| crystal | symmetry | case | method | remark | result | lab value |
|---|---|---|---|---|---|---|
| NaInSe2 | R-3m | - | PW91 | - | mh* (harmonic average over directions) 0.597 mₑ | - |
| B1 NaI | - | 0.5 GPa | DFT (LDA) | - | mh* (harmonic average over directions) 0.689 mₑ | - |
| InAl2Sb2As | I-4m2 | - | DFT (LDA) | - | mh* (harmonic average over directions) 0.090 mₑ | - |
| rock-salt SrS | Fm-3m | - | DFT-PBE | - | mh* (harmonic average over directions) 0.526 mₑ | - |
| cubic BAs | F-43m | (001) biaxial strain, ε = -3% | DFT-PBE | - | mh* (harmonic average over directions) 0.226 mₑ; E_strain 26.16 meV atom⁻¹; mean in-plane stress σ∥ (positive = tensile) -10.16 GPa | - |
| SnS2 | I-42d | - | MS2 | - | mh* (harmonic average over directions) 0.752 mₑ | - |
| Nb4Fe3RuSb4 | P-43m | - | DFT-PBEsol | - | mh* (harmonic average over directions) 0.942 mₑ; VRH shear modulus G 81.32 GPa; Hill Young's modulus EH 212.6 GPa; highest zone-center phonon frequency of the computed cell 310.8 cm^-1; ΔE_mix vs. F-43m NbFeSb and F-43m NbRuSb 12.92 meV atom⁻¹; ν_VRH 0.307 | - |
| B3 AlP | - | uniaxial ε_[001] = +2.4%, ε⊥ = 0 | DFT (LDA) | - | mh* (harmonic average over directions) 0.340 mₑ; E_strain 4.631 meV atom⁻¹; longitudinal stress in uniaxial tension (+) or compression (−) 3.138 GPa | - |
| NaNCO | R3m | - | mBJ | - | mh* (harmonic average over directions) 3.247 mₑ | - |
| sphalerite-type CdTe | - | (001) biaxial strain, ε = +2.4% | DFT-r2SCAN | - | mh* (harmonic average over directions) 0.197 mₑ; E_strain 4.466 meV atom⁻¹; mean in-plane stress σ∥ (positive = tensile) 0.886 GPa | unstrained CdTe (F-43m): hole mass 0.72 mₑ (of the heavy hole) |
| KZnSb | P-6m2 | - | WC | - | mh* (harmonic average over directions) 0.116 mₑ | - |
| CaZn2As2 | P-3m1 | - | DFT-PBE | - | mh* (harmonic average over directions) 0.150 mₑ | - |
| zinc-blende BeS | F-43m | - | WC | - | mh* (harmonic average over directions) 0.454 mₑ | - |
| MgGeO2 | R-3m | - | DFT-PBE | - | mh* (harmonic average over directions) 0.502 mₑ | - |
| MgZnSe2 | R-3m | +2.25% [11-20]/[0001] shear strain | GLLB-SC | doubtful | mh* (harmonic average over directions) 0.571 mₑ | - |
| wurtzite CdSe | P6_3mc | biaxially strained by -3% in the (0001) plane, cell otherwise fixed | DFT-PBEsol | - | mh* (harmonic average over directions) 0.162 mₑ; E_strain 20.37 meV atom⁻¹; mean in-plane stress σ∥ (positive = tensile) -3.984 GPa | unstrained CdSe (P63mc): hole mass 0.6 m_e |